First-principles data

Measurements on GaSb (F-43m) find a density of 5.6137 g/cm³ (single crystal, 298 K). wurtzite GaSb in P6<sub>3</sub>mc, No. 186 was studied in DFT (PBE), where its density equals 5.297 g/cm^3, its mean nearest-neighbour (NN) spacing equals 2.688 Å, its unit-cell parameter a equals 4.381 Å, its c-axis length equals 7.223 Å and its mean Ga-site bond distance (CN = 4) equals 2.691 Å.
Within DFT (PBEsol), MnFeB2 in Pmc21 is found to have a computed band gap of 0.00 eV.
C<sub>3</sub>Ge<sub>3</sub>Si<sub>2</sub> in Amm2, No. 38 was studied in DFT (PBE), where its N(E) within ~0.2 eV of E<sub>F</sub> equals 0.273 states/eV per atom.
Within r2SCAN meta-GGA, Al<sub>2</sub>B<sub>2</sub>N<sub>3</sub>Sb in Amm2, No. 38 (at a pressure of 16 GPa) is found to have a N(E) within ~0.2 eV of E<sub>F</sub> of 0.141 states/eV per atom.
Within r2SCAN meta-GGA, Cs2S3 in Cmc21 (+5.4% shear strain between [010] and [001]) is found to have a hole conductivity effective mass (directional harmonic mean) of 3.712 m_0, a strain energy of 2.028 meV per atom and a shear stress of 0.342 GPa.
Within DFT (PBEsol), InGa2PAs2 in Imm2 is found to have a longitudinal wave velocity of the polycrystalline aggregate of 4.853 km s⁻¹, a v<sub>t</sub> (polycrystal) of 2.761 km s⁻¹ and a Debye temperature from elastic constants of 319.1 K.
GaInO<sub>3</sub> in Cm, No. 8 ((100)-plane biaxial strain: +1.5%) was studied in DFT (PBE), where its d<sub>max</sub> from Ga to its first coordination shell equals 2.147 Å and its strain component in the direction normal to (100) equals -2.368 %.
Within DFT-LDA, As<sub>2</sub>O<sub>5</sub> in Fdd2, No. 43 ((100)-plane biaxial strain: +2.4%) is found to have a computed lowest direct bandgap of 2.136 eV.
Experiment gives unstrained ScRu (Pm-3m) a volume of 16.43 Å³/atom (diffraction). Within r2SCAN meta-GGA, B2 ScRu in Pm-3m (+1.5% biaxial strain in the (001) plane) is found to have an atomic volume of 16.7 Å³/atom.
Li<sub>8</sub>O<sub>6</sub>Pb in R-3, No. 148 was studied in HSE06 hybrid DFT, where its computed band gap equals 4.00 eV.
VW2Si6 in Fmmm was studied in optB86b-vdW, where its atomic volume equals 13.4 Å³/atom.
Within PET-OMat-S (machine-learned potential), C<sub>2</sub>GeMn<sub>6</sub>Zn in P4/mmm, No. 123 (+4.5% [100]/[001] shear strain) is found to have a strain energy of 3.863 meV per atom and a shear stress of 2.463 GPa.
As measured, Rh (Fm-3m) has a shear modulus of 147 GPa (fcc), a Young's modulus of 380 GPa (fcc, 298 K, annealed), a C11 of 413 GPa (fcc, 300 K), a C12 of 194 GPa (single crystal), a C44 of 184.1 GPa (single crystal, 300 K) and a Poisson's ratio of 0.26 (fcc, 298 K, annealed). Within GFN1-xTB (tight binding), Rh is found to have a modulus of rigidity (Hill average) of 83.35 GPa, a Young's modulus (Voigt–Reuss–Hill average) of 218.5 GPa, a C<sub>11</sub> of 295.5 GPa, a C<sub>12</sub> of 140.9 GPa, a C<sub>44</sub> of 87.65 GPa and a Poisson's ratio (Hill) of 0.311.
Within MACE-MPA-0 (machine-learned potential), In<sub>2</sub>LaLuO<sub>6</sub> in R32, No. 155 is found to have an atomic volume of 13.9 Å³/atom.
NaOTl in P6<sub>3</sub>mc, No. 186 ((0001)-plane biaxial strain: +1%) was studied in DFT (PBEsol), where its strain component in the direction normal to (0001) equals -0.263 %.
In experiments on GeS2 (I-42d), the volume is 22.88 Å³/atom (diffraction). Within PBE+D3(BJ), GeS2 in Pa-3 is found to have an atomic volume of 17.7 Å³/atom.